Computed values

crystal & symmetry & case & method & remark & result & measured \\
\hline
hexagonal vanadium(IV) telluride & P63mc & at 1 gigapascals & rev-vdW-DF2 & doubtful & maximum atom-resolved spin moment 0.733 Bohr magnetons; MAE (positive for easy axis) -0.148 meV atom⁻¹; magnetocrystalline anisotropy constant K (K > 0 for an easy axis) -0.971 MJ/m³ & - \\
orthorhombic Co6Mn5Ge & Immm & - & r2SCAN & - & ΔEf -0.20 eV per atom & - \\
Co3Ni & R-3m & - & LDA & - & density of states N(E) averaged over approximately EF ± 0.2 eV 1.173 states/eV per atom; average band velocity magnitude at EF 2.899 10⁵ m/s; spin polarization around the Fermi energy -67.86 %; maximum atom-resolved spin moment 1.527 Bohr magnetons & - \\
orthorhombic CuCaO2 & Cmmm & at 8 gigapascals & HSE12 & doubtful & computed band-gap energy 0.24 eV & CuCaO2 (P4/mmm) at ambient pressure: band gap = 1.5 eV \\
AgCu4NiSn2 & Pm & - & PET-OMat-S (machine-learned potential) & - & ΔEf 0.01 eV per atom & - \\
Sr3Cr2N8 & R-3m & - & PBEsol & - & density of states N(E) averaged over approximately EF ± 0.4 eV 0.437 states/eV per atom; spin polarization around the Fermi energy 1.83 %; maximum atom-resolved spin moment 0.694 Bohr magnetons & - \\
Ta2Se & P4/nmm & - & r2SCAN+D3(BJ) & - & V/N 18.7 Å³ per atom & volume = 18.67 Å³/atom (diffraction) \\
trigonal Li2TeCl6 & P-31m & ε_[1-100] = +4.5%, uniaxial & HSE06+D3 & - & avg. transverse strain εT -0.958 % & - \\
orthorhombic Mg8SeTe7 & Fmm2 & biaxially strained by +0.75% in the (100) plane & r2SCAN+D3(BJ) & - & electron band mass 0.21 mₑ & - \\
monoclinic In3Te2S2 & C2/m & - & MACE-MPA-0 (machine-learned potential) & - & Hill-averaged shear modulus GH 9.90 GPa; Young's modulus (Voigt–Reuss–Hill average) 26.98 GPa; ν_VRH 0.363; isotropic aggregate VP 2.938 km s⁻¹; vt (polycrystal) 1.363 km s⁻¹; θD from the mean sound velocity 147.8 K & - \\
tetragonal AuUSb2 & P4/nmm & biaxially strained by +2% in the (001) plane & PBEsol & - & V/N 23.2 Å³ per atom & - \\
monoclinic VTi3O8 & Pm & - & HSE06 & - & net magnetization 0.08 Bohr magnetons per atom & - \\
tetragonal Ni9MoAs2 & P4/mmm & biaxially strained by +1.2% in the (110) plane & SevenNet-l3i5 (machine-learned potential) & - & total energy per atom referenced to zero strain 2.731 meV atom⁻¹; avg. in-plane stress (+ = tension) 3.130 GPa & - \\
WNi3AlGa & P4mm & - & PBEsol & - & density 10.41 g/cc; nearest-neighbor distance averaged over all atoms 2.501 Å; lattice parameter a 2.731 Å; c-axis lattice parameter 9.768 Å; average distance from the W site to its 12 nearest neighbors 2.659 Å & - \\
orthorhombic Sn2SiGeO8 & Pmma & - & PBEsol & - & V/N 10.4 Å³ per atom & - \\
Te2SeSO8 & Cm & -0.5% uniaxial strain along [010] & r2SCAN & - & computed minimum vertical band gap 3.573 eV & - \\
orthorhombic Ti4GeN2 & Cmcm & - & PET-OMat-S (machine-learned potential) & - & Hill-averaged shear modulus GH 92.75 GPa; Young's modulus (Voigt–Reuss–Hill average) 238.6 GPa; ν_VRH 0.286; isotropic aggregate VP 7.473 km s⁻¹; vt (polycrystal) 4.088 km s⁻¹; θD from the mean sound velocity 585.0 K & - \\
cubic Cu7Nb & Fm-3m & biaxially strained by +0.8% in the (001) plane & SevenNet-0 (machine-learned potential) & - & V/N 13.2 Å³ per atom & - \\
monoclinic Cd5CaSe6 & C2/m & - & PBEsol & - & ΔEf -0.72 eV per atom & - \\
hexagonal GaMnO3 & P63/mmc & - & HSE06 & - & maximum atom-resolved spin moment 4.043 Bohr magnetons & - \\
tetragonal phosphonium bromide & P4/nmm & - & LDA & - & direction-averaged hole mass mh (harmonic mean) 2.117 mₑ & - \\
monoclinic Ag3POS3 & Cm & in the Ag3POSe3 lattice & HSE06 & - & nearest-neighbor distance averaged over all atoms 2.113 Å; average S-site bond length (first coordination sphere) 2.334 Å & - \\
monoclinic C5H5ClIN & P21/m & ε_[001] = -0.75%, uniaxial & HSE06+D3 & - & largest N–ligand distance in the first coordination shell 1.047 Å & - \\
Mn4Rh4Ir3PtSi4 & P-43m & - & SCAN+rVV10 & - & net magnetization 1.25 Bohr magnetons per atom & - \\